Simulation summary

We ran r2SCAN on monoclinic InMo3O6 (Cm) and found that its ρ is 5.45 g/cc and its E_coh per atom is 5.38 eV/atom.

When Zn3(AsO4)2 (P21/c) is calculated with r2SCAN, the calculated Eg is 3.04 eV.

When the (20-21) surface of CrFe2 (P-3m1) is calculated with r2SCAN, the work function Φ is 4.10 eV.

We ran HSE06+D3 on trigonal NbSCl (P-3m1) and found that its mean atomic volume is 18.2 A^3/atom.

We ran r2SCAN on orthorhombic ScNi3 (Cmcm) and found that its ρ is 7.17 g/cc, its decomposition energy (negative if stable) is 24 meV/atom, its E_coh per atom is 4.87 eV/atom and its density of states at the Fermi level is 0.78 per eV per atom.

When tetragonal CuSn2As3 (I-4m2) is calculated with r2SCAN+rVV10, the enthalpy of formation is -0.03 eV/atom.

We ran r2SCAN+rVV10 on delta-gadolinium pyrosilicate (Pnma) and found that its enthalpy of formation is -3.49 eV/atom.

When SnH6C2P2O6 (P63) is calculated with optB86b-vdW, the ρ is 2.42 g/cc and the decomposition energy (negative if stable) is 12 meV/atom.

We ran PBEsol on rhombohedral Y7Zr8N16 (R-3m) and found that its calculated Eg is 0.00 eV.

We ran r2SCAN+rVV10 on a triclinic ordered SrNdGa0.75Al0.25O4(0 1 0) slab (P1) (against: CdTe) (remark: a learned potential puts a cut that couldn't be used 0.14 J/m² lower; 4f levels left out) and found that its ionisation potential from a semi-local functional is 6.34 eV and its EA (semi-local DFT) is 2.22 eV.

We ran r2SCAN on Ti2Ta14WSi4B18 (Cmmm) and found that its mean atomic volume is 11.0 A^3/atom.

When hexagonal BaInGe4N7 (P6_3mc) is calculated with r2SCAN, the ρ is 6.30 g/cc, the decomposition energy (negative if stable) is -30 meV/atom and the E_coh per atom is 4.47 eV/atom.

When orthorhombic MoCoNi2 (Pmmn) is calculated with r2SCAN, the shear modulus μ is 99 GPa and the elastic modulus (E) is 260 GPa.

When rhombohedral CaLa2Pd2 (R-3) is calculated with r2SCAN, the shear modulus μ is 15 GPa and the elastic modulus (E) is 41 GPa.

When orthorhombic Sr2CuH5 (Ama2) is calculated with r2SCAN+rVV10, the enthalpy of formation is -0.54 eV/atom.

We ran r2SCAN on a tetragonal AcNi2As2(1 1 1) slab (P4/nmm) (no spin) and found that its E_surf is 0.94 J m-2.

When LiMg2Hf4B12H (R3m) is calculated with r2SCAN, the enthalpy of formation is -0.72 eV/atom.

We ran r2SCAN+rVV10 on a hexagonal calcium telluride(10-11) slab (P6_3/mmc) and found that its E_surf is 0.70 J m-2.

We ran HSE06 on hexagonal YCu2ScTeSe3 (P6_3mc) and found that its net spin moment is 0.00 μ_B/atom.

When a rhombohedral CsRb2Cu3(AsO4)2(0001) slab (R-3m) is calculated with r2SCAN, the valence band maximum below the vacuum level is 4.40 eV.

When a rhombohedral Mg4Zn2As2Te3(01-18) slab (R-3m) is calculated with r2SCAN+rVV10, the E_surf is 0.66 J m-2.

When cubic HoNi4Au (F-43m) is calculated with r2SCAN, the mean atomic volume is 13.7 A^3/atom.

We ran r2SCAN on a tetragonal LuPt5Si(0 0 1) slab (P4/mmm) and found that its work function Φ is 5.14 eV.

Experiment gives ZrTe (P-6m2) a volume of 23.68 Å³/atom (diffraction). We ran a learned potential, on a structure that the potential relaxed and DFT didn't on rhombohedral zirconium monotelluride (R-3m) and found that its MLIP-relaxed volume (no DFT relaxation) is 24.82 A^3/atom, its MLIP formation energy (MLIP-relaxed structure, no DFT relaxation) is -0.915 eV/atom and its MLIP energy above competing phases (MLIP-relaxed structure, no DFT relaxation) is 156 meV/atom.